Task: estimate the SevenNet-0 (machine-learned potential) result for the FePt2Hg(1 1 0) surface (space group No. 123) (d_slab = 6.1 Å).
Answer: surface energy per unit area 0.80 J m⁻²

Task: estimate the DFT-PBEsol result for barium iron niobate (space group No. 123).
Answer: electronic density of states near the Fermi level (within about 0.4 eV) 0.225 states/eV per atom, spin polarisation near the Fermi level -37.57 % and highest spin magnetic moment among all atomic sites 3.317 Bohr magnetons

Q: What does HSEsol give for the AlB2N3(1 0 0) surface (space group No. 44) (d_slab = 6.8 Å)?
A: The computed bandgap is 3.52 eV.

Q: What does DFT-PBE give for MnZnOS (space group No. 156)?
A: The formation energy per atom is -0.93 eV per atom.

Q: What does AM05 give for MgCd4HgSe4S2 (space group No. 8)?
A: The reciprocal of the direction-averaged inverse hole effective mass is 0.255 m₀ and the excess enthalpy over a mechanical mixture of Cm MgCd4HgSe6 and Cm MgCd4HgS6 is 8.911 meV per atom.

Task: estimate the DFT-PBEsol result for the point defect P_{C} in wurtzite silicon carbide (1 out of 24).
Answer: substitution energy 2.89 eV

Measurements on bulk NiAs2 (β, rammelsbergite, marcasite type, Pnnm) find a band gap of 0.05 eV (ceramic, approximate thermal gap from 400-500 K data, sintered sample, resistivity versus temperature).
Q: What does DFT-PBE give for a (1 0 0)-oriented surface of rammelsbergite (nickel diarsenide) (space group No. 58) (d_slab = 11.8 Å)?
A: The computed bandgap is 0.00 eV.

Measurements on PbS (Fm-3m) find a volume of 26.15 Å³/atom (diffraction).
Task: estimate the DFT-PBEsol result for galena (lead sulfide).
Answer: volume per atom 25.7 Å³ per atom

Task: estimate the DFT (LDA) result for a (001) film of TaC (about 13 Å thick).
Answer: electronic density of states near the Fermi level (within about 0.2 eV) 0.259 states/eV per atom

Task: estimate the HSE06+D3(BJ) result for Bi6Te5Se (space group No. 156).
Answer: computed bandgap 0.14 eV

Task: estimate the PBE+D3(BJ) result for ordered Hf0.5Zr0.5S2 (space group No. 12).
Answer: lattice parameter a 13.06 angstrom, unit-cell parameter b 3.619 angstrom, unit-cell edge length c 6.266 angstrom, mass density 5.086 g/cm3, average nearest-neighbor distance ⟨d_NN⟩ 2.543 angstrom and cell angle beta (conventional cell) 118.7 degrees

When ThGeO4 (I41/amd) is measured, the volume is 14.24 Å³/atom (diffraction).
Task: estimate the r2SCAN+D3(BJ)-ATM result for thorium germanate (space group No. 88).
Answer: volume per atom 12.7 Å³ per atom

Q: What does AM05 give for Cs3TlPb4Br12 (space group No. 6)?
A: The volume per atom is 38.2 Å³ per atom.

Q: What does BLYP give for the (11-20) surface of Pb5S4Se (space group R-3m) (4.3 Å film)?
A: The ionisation energy is 4.59 eV.

Q: What does DFT-r2SCAN give for the neutral point defect V_{Al} in purple plague (AuAl2) (space group No. 225) (24-atom supercell)?
A: The mean outward relaxation of the nearest neighbours around the defect is 0.048 angstrom and the max. displacement of host atoms is 0.048 angstrom.

Experimentally, bulk ZnSiP2 (chalcopyrite, I-42d) has a band gap of 2.1 eV.
Q: What does HSE06@PBE give for the chalcopyrite zinc silicon phosphide(1 1 0) surface (space group No. 122) (d_slab = 5.7 Å)?
A: The computed bandgap is 0.91 eV.

In experiments on PdS2 (Pbca), the formation enthalpy is -18.7 kcal/mol (298 K).
Task: estimate the MACE-MPA-0 (machine-learned potential) result for orthorhombic PdS2 (space group Pbca) (remark: doubtful: it includes the strain energy of another functional's geometry).
Answer: formation energy per atom -0.25 eV per atom

Q: What does DFT (LDA) give for Co2Ni3 (space group No. 71)?
A: The electronic density of states near the Fermi level (within about 0.2 eV) is 1.232 states/eV per atom, the spin polarisation near the Fermi level is -72.24 % and the highest spin magnetic moment among all atomic sites is 1.601 Bohr magnetons.

Measurements on InI (Cmcm) find a volume of 37.35 Å³/atom (diffraction).
Q: What does rev-vdW-DF2 give for InI (space group Cmcm)?
A: The volume per atom is 37.0 Å³ per atom.

When BN (cubic, F-43m) is measured, the electron affinity is -0.3 eV.
Q: What does HSE06@PBE give for the boron nitride(1 1 0) surface (space group No. 216) (d_slab = 12.8 Å)?
A: The electron affinity χ is 3.62 eV.

Q: What does DFT-PBEsol give for the (11-20) surface of In2NSb (space group R3m) (3.9 Å film)?
A: The computed bandgap is 0.96 eV.

Q: What does DFT-PBE give for a two-dimensional (2D) nanosheet of titanium diselenide?
A: The lattice parameter a is 3.537 angstrom and the thickness between the outermost atoms is 3.104 angstrom.

Q: What does DFT-PBEsol give for a thin (001)-oriented layer of silver chloride (around 11 Å in thickness)?
A: The lattice parameter a is 3.850 angstrom, the average nearest-neighbor distance ⟨d_NN⟩ is 2.701 angstrom and the thickness between the outermost atoms is 8.371 angstrom.

Q: What does PET-OMat-S (machine-learned potential) give for the LiBeAs(1 0 0) surface (space group No. 129) (d_slab = 11.3 Å)?
A: The surface energy per unit area is 0.60 J m⁻².

Q: What does PBE0@PBE give for a two-dimensional (2D) nanosheet of ordered Bi2S0.5Se1.5Te (space group No. 12) (2-layer slab)?
A: The computed smallest valence-to-conduction band gap at the same k-point is 1.252 eV.

Q: What does DFT-PBE give for the (110) surface of TiRu2Cu (space group P4/mmm) (6.5 Å film) (remark: doubtful: it includes the strain energy of another functional's geometry)?
A: The surface energy per unit area is 2.17 J m⁻².

Task: estimate the SCAN result for ordered Mg0.25Cd0.5Hg0.25Te (space group No. 8).
Answer: computed max. energy gap near E_F 0.855 eV and computed E_gap (HOMO-LUMO) 0.855 eV

Q: What does WC give for a (100) film of ZrO2 (about 9 Å thick, with Sn for the outermost Zr)?
A: The ionisation energy is 5.81 eV.

Q: What does DFT-PBEsol give for the Ni2Cu3(1 0 0) surface (space group No. 12) (d_slab = 3.6 Å)?
A: The magnetic moment per atom is 0.19 Bohr magnetons per atom.

Measurements on ZnTe (F-43m) find a formation enthalpy of -120 kJ/mol (zincblende (B3), 298 K).
Q: What does DFT (LDA) give for cubic zinc telluride (remark: doubtful: it includes the strain energy of another functional's geometry)?
A: The formation energy per atom is -0.35 eV per atom.

Task: estimate the DFT-PBEsol result for the point defect Ge_{Sc} in ScAl3O6 (space group No. 146) (1 out of 4).
Answer: total magnetic moment per cell 1 Bohr magnetons and highest spin magnetic moment among all atomic sites 0.326 Bohr magnetons

Q: What does HSE06@PBE give for the ordered PbS0.5Se0.5(0 1 0) surface (space group No. 12) (d_slab = 8.4 Å)?
A: The ionisation energy is 4.98 eV.